Computed values

Q: What does DFT-r2SCAN give for Ti2NbO6 (P42/mnm)?
A: The enthalpy of formation is -3.14 eV atom⁻¹.

Q: What does DFT-r2SCAN give for Y₂Co₁₂P₇ (P6̄)?
A: The enthalpy of formation is -0.72 eV atom⁻¹.

Task: estimate the r2SCAN+rVV10 result for K₂Se₂O₇ (C2/c).
Answer: enthalpy of formation -1.26 eV atom⁻¹

Q: What does DFT-r2SCAN give for MgPd₂ (Pnma)?
A: The enthalpy of formation is -0.59 eV atom⁻¹.

Task: estimate the DFT-r2SCAN result for Ca2Pt8Si (P-6m2).
Answer: enthalpy of formation -0.74 eV atom⁻¹

Task: estimate the r2SCANh result for kanonaite (MnAlSiO₅).
Answer: enthalpy of formation -2.86 eV atom⁻¹

Task: estimate the DFT-r2SCAN result for Sc3MgIn4 (I4/mmm).
Answer: enthalpy of formation -0.47 eV atom⁻¹

Task: estimate the r2SCAN+U result for BaV₄O₉ (P2/c).
Answer: enthalpy of formation -2.67 eV atom⁻¹

Q: What does r2SCAN+D4 give for Si2Te (Cmcm)?
A: The enthalpy of formation is 0.00 eV atom⁻¹.

Task: estimate the DFT-r2SCAN result for RbNb₆S₈ (P3̄).
Answer: enthalpy of formation -1.36 eV atom⁻¹

Q: What does DFT-r2SCAN give for In₃AsSe₆ (Pm)?
A: The enthalpy of formation is -0.51 eV atom⁻¹.

Q: What does DFT-HSE06 give for Sr₂TiO₄ (Pbam)?
A: The enthalpy of formation is -3.01 eV atom⁻¹.
As measured, Sr2TiO4 (I4/mmm) has a formation enthalpy of -2288 kJ/mol (298 K, Kubaschewski's thermochemical tables).